DFT results

- FeRuGa (Cm): HSE06 (remark: not the ground state) magnetization M 1.04 μB/atom
- MnPd3Ni4 (I4/mmm): PET-OMat-S (machine-learned potential) lowest q = 0 optical phonon frequency ν_opt (minus sign if imaginary) 113.9 cm^-1
- Ga5N2PSb2 (R3m): SOGGA (remark: doubtful: it includes the strain energy of another functional's geometry) E_f 0.07 eV/atom
- Cd4S2SeTe (P3m1), -2% uniaxial strain along [0001]: MACE-MPA-0 (machine-learned potential) elastic strain energy 1.960 meV/atom, uniaxial stress σ (positive in tension) -1.032 GPa
- RbKOsO2F4 (Cm): PBEsol volume 15.7 Å^3/atom
- Nb2WSi3C6 (P3m1), +4.5% shear strain between [11-20] and [0001]: r2SCAN average nearest-neighbor distance ⟨d_NN⟩ 1.944 Å, smallest first-neighbour distance of carbon 1.892 Å, maximum first-shell bond length around carbon 2.163 Å
- CsNa2VSe4 (I-42m): HSE06 calculated VBM–CBM gap 2.03 eV
- Cd3SnS2Se2 (Pmm2), on the lattice of Pb3SnS2Se2: PBEsol N(E) within ~0.2 eV of E_F 0.130 states/eV per atom
- Ti2PtSe6 (C2/m), at 4.5 GPa: vdW-DF-C09 N(E) within ~0.2 eV of E_F 0.263 states/eV per atom
- HgO (R3m): revTPSS (remark: doubtful: it relaxed to a cell whose proportions differ from the given one's by over 8%) volume 17.0 Å^3/atom; vs experimental value: HgO (Imm2): volume 16.13 Å³/atom (diffraction)
- Ca2MgTl4Al2 (P-1), P-1 order with 33% unlike pairs: PBEsol calculated VBM–CBM gap 0.00 eV
- 4H-ZnSe (P63mc), started as P63mc (form 2): GW (G0W0@r2SCAN) calculated VBM–CBM gap 2.60 eV; vs experimental value: ZnSe (F-43m): band gap 2.58 eV (298 K)
- TaCr2C2 (R-3m): MACE-MPA-0 (machine-learned potential) C44 79.33 GPa, isotropic Poisson ratio (VRH) 0.292, longitudinal sound velocity v_l (polycrystalline) 6.577 km s⁻¹, transverse wave speed c_T in a polycrystalline solid 3.564 km s⁻¹, θ_D from elastic constants 543.5 K
- Mg2CdHgSe4 (I-42m): PET-OMAD-S (machine-learned potential) bulk modulus K 48 GPa
- CuAgBiF8 (Cm), -2.25% uniaxial strain along [100], other dimensions held: PBEsol N(E) within ~0.4 eV of E_F 0.364 states/eV per atom, spin polarization around the Fermi energy -10.53 %, largest single-site spin moment (m_max) 0.655 Bohr magnetons, elastic strain energy 2.530 meV/atom, uniaxial stress σ (positive in tension) -1.618 GPa
- AgCd5 (I4/mcm): PET-MAD-S 1.6 (machine-learned potential) (remark: without LO-TO splitting) maximum zone-center phonon frequency (no LO-TO splitting) 188 cm^-1
- KAcCl4 (Fd-3m): PBEsol volume 30.3 Å^3/atom
- ScAgCu2F8 (I-4): HSE06 a-axis lattice constant 5.355 Å, c 10.58 Å, ρ 4.727 g/cm³, average nearest-neighbor distance ⟨d_NN⟩ 1.961 Å, smallest first-neighbour distance of scandium 2.079 Å, maximum first-shell bond length around scandium 2.241 Å
- HgZnTe2 (P6_3mc): PBEsol C44 15.27 GPa, isotropic Poisson ratio (VRH) 0.332, longitudinal sound velocity v_l (polycrystalline) 3.109 km s⁻¹, transverse wave speed c_T in a polycrystalline solid 1.561 km s⁻¹, θ_D from elastic constants 165.6 K
- Sc3Co2Zn (P4/mmm): HSE06 N(E) within ~0.2 eV of E_F 0.386 states/eV per atom, spin polarization around the Fermi energy 41.93 %, largest single-site spin moment (m_max) 1.580 Bohr magnetons
- TlVF8 (Amm2): PBEsol calculated VBM–CBM gap 1.55 eV
- FeNi5 (Cmmm), +3% uniaxial strain along [001]: PET-OMat-S (machine-learned potential) volume 11.0 Å^3/atom
- CaVIrGe2 (I-4m2): HSE06 N(E) within ~0.2 eV of E_F 0.316 states/eV per atom, spin polarization around the Fermi energy 6.82 %, largest single-site spin moment (m_max) 1.797 Bohr magnetons
- Ag7Al (Fmmm), +3% shear strain between [010] and [100]: PBEsol N(E) within ~0.2 eV of E_F 0.284 states/eV per atom, elastic strain energy 2.397 meV/atom, τ 1.618 GPa